Crystal	Symmetry	Case	experiment	Functional	Remark	Result
Nb2O5	P-1	-	Nb2O5 (orthorhombic, Pbam): band gap 3.5 eV	HSE06 hybrid DFT	-	computed band gap Eg 3.81 eV
lanthanum yttrium oxide (LaYO3)	P6/mmm	S dopant on an O site (S_O), 1 in 18	-	r2SCAN meta-GGA	-	length of lattice vector a 6.212 Å; c lattice constant 6.375 Å; mean distance between the dopant and its 4 nearest neighbours 2.750 Å; relative change in volume per atom 2.075 %
tungsten germanide (WGe2)	I4/mmm	Si dopant on a Ge site (Si_Ge), 1 in 18	-	HSE06 hybrid DFT	-	ΔE_sub -0.52 eV
wolframite-type NiMoO4	-	Co dopant on a Ni site (Co_Ni), 1 in 4	-	PBEsol+DMFT	not the ground state	largest long-lived d-shell local moment in the paramagnetic state 2.785 μB; maximum short-time (τ = 0) d-shell moment 2.830 μB
Ge2Si5 (001) surface	C2/m	17.6 Å film, hydrogen-capped	-	HSE06 hybrid DFT	-	slab thickness between the outermost non-H nuclei 16.70 Å; closest contact distance among atoms other than hydrogen 2.350 Å
D024 TiPt3	P6_3/mmc	Pd dopant on a Pt site (Pd_Pt) (site 1 of 2), 1 in 24	-	r2SCAN+D3(BJ)	-	electronic density of states near the Fermi level (within about 0.4 eV) 0.488 states/eV per atom
tantalum niobium vanadium carbide (Ta4NbV3C8)	Pmm2	neutral Ta vacancy (Vac_Ta) (site 2 of 3), 32-atom cell, from the pure elements	-	DFT (PBEsol)	-	formation energy E_f 4.96 eV
Ag5Al intermetallic	P4/mmm	neutral Al vacancy (V_Al), 24-atom cell, Ag-rich	-	r2SCAN meta-GGA	doubtful	formation energy E_f 0.65 eV
K2SnSeTe	P21/m	-	-	r2SCAN meta-GGA	-	atomic volume 39.4 Å³/atom
yttrium iron germanide (YFeGe2)	R-3m	neutral Y vacancy (V_Y), 32-atom cell	-	optB86b-vdW	not the ground state	electronic density of states near the Fermi level (within about 0.4 eV) 0.860 states/eV per atom; spin polarisation in the vicinity of the Fermi level -39.31 %; largest on-site spin moment 1.902 μB
CoPd4Ni3 intermetallic	P3m1	(11-20) slab, 3.9 Å film	-	DFT (PBEsol)	-	surface energy per unit area 2.13 J/m^2
Zr12AgAl3 intermetallic	P4/mmm	neutral Ag antisite on the Zr site (Ag_Zr) (site 2 of 5), 32-atom cell	-	r2SCAN meta-GGA	-	mean outward NN displacement Δr around the defect -0.034 Å; largest displacement of a host atom 0.118 Å
K2H2MnOF5	P2_1/m	neutral O vacancy (V_O), 44-atom cell	-	DFT (PBEsol)	not the ground state	cell spin magnetic moment 16 μB; largest on-site spin moment 3.329 μB
scandium iron carbide (ScFeC2)	P4/nmm	(100) slab, 9.9 Å film	-	r2SCAN+rVV10	-	magnetic moment per atom 0.49 μB/atom
niobium gallium germanide (Nb4GaGe)	P4/mcc	(101) slab, 6.0 Å film	-	r2SCAN meta-GGA	-	mean nearest-neighbor separation 2.593 Å; slab thickness d between the centres of the outermost atoms 4.599 Å; minimum interatomic distance 2.555 Å
MgHN	Ama2	-	MgHN (P6/m): volume 11.87 Å³/atom (300 K, diffraction)	mBEEF	-	atomic volume 9.5 Å³/atom
Ir2CoAl3 intermetallic	P4/mmm	neutral Ir vacancy (V_Ir), 24-atom cell	-	PBEsol+DMFT	-	largest long-lived d-shell local moment in the paramagnetic state 0.312 μB; maximum short-time (τ = 0) d-shell moment 1.356 μB
CoPt2Al4	R-3m	-	-	r2SCAN+SOC	-	atomic volume 14.5 Å³/atom
LaPo	Fm-3m	neutral Po interstitial, 32-atom cell	-	DFT (PBEsol)	-	electronic density of states near the Fermi level (within about 0.4 eV) 0.760 states/eV per atom
cerium nickel germanide (CeNi2Ge2)	I4/mmm	-	-	PET-OMat-S (machine-learned potential)	-	formation energy from the elements -0.66 eV/atom
tantalum tungsten molybdenum carbide (TaWMo2C4)	P3m1	(11-20) slab, 4.4 Å film	-	vdW-DF3-opt2	-	work function Φ 4.57 eV
Pt5PdGe2Si (010) surface	Amm2	17.1 Å film	-	r2SCAN meta-GGA	-	electronic density of states near the Fermi level (within about 0.2 eV) 0.270 states/eV per atom
FrRb3Te2	P-4m2	neutral Rb vacancy (site 3 of 3), 24-atom cell	-	MGGAC	-	cell spin magnetic moment 1.004 μB; largest on-site spin moment 0.107 μB
CdZn4S4Se	I-4m2	I dopant on a Se site (I_Se), 1 in 5	-	r2SCAN meta-GGA	-	ΔE_sub 2.23 eV